DFT results

Formula	Symmetry	Functional	Result	observed
WOCl2	P42/mcm	r2SCAN+U+rVV10	spin polarisation of a current along its best direction 0.0 %; largest altermagnetic splitting 0.00 eV; mean altermagnetic splitting 0.000 eV; lead of the best altermagnetic order over the best other 0.0 meV per magnetic atom	-
La₂SrLiAsS₃	No. 31	HSE06	theoretical band gap 0.94 eV	-
aluminum oxybromide	No. 29	HSE06	theoretical least direct gap 4.39 eV	-
MgLi₄F₆	No. 5	r2SCAN	net magnetic moment 0.00 μB per atom	-
Mn₂CsF₇	No. 64	a learned potential, which relaxed it where DFT didn't	volume, as a learned potential alone relaxes it 13.75 Å³ per atom; formation energy, as a learned potential alone relaxes it -2.662 eV per atom; energy above rivals, as a learned potential alone relaxes it 184 meV per atom	-
WO2	Pmn21	r2SCAN	volume 11.0 Å³ per atom	WO2 (P21/c): volume 11.09 Å³/atom (diffraction)
A15 AuNb₃	-	r2SCAN	largest atomic moment 0.14 μB; magnetisation 0.11 T; size of the spin polarisation at Fermi level 14 %; lead of parallel spins over the best other order 1.5 meV per magnetic atom	-
Al₆K₄O₁₁	No. 146	r2SCAN	formation energy -2.87 eV per atom	-
RbBaBr3	Pnma	r2SCAN+rVV10	net magnetic moment 0.00 μB per atom	-
Cu2Zn2Al4Te9	C2	HISS	theoretical band gap by HISS 2.64 eV; theoretical excess of the least direct gap over the band gap by HISS 0.19 eV	-
NaLuMnSc2F12	P3	r2SCAN	volume 11.2 Å³ per atom	-
Sn₃GaCa₅	No. 193	r2SCAN	volume 28.8 Å³ per atom	-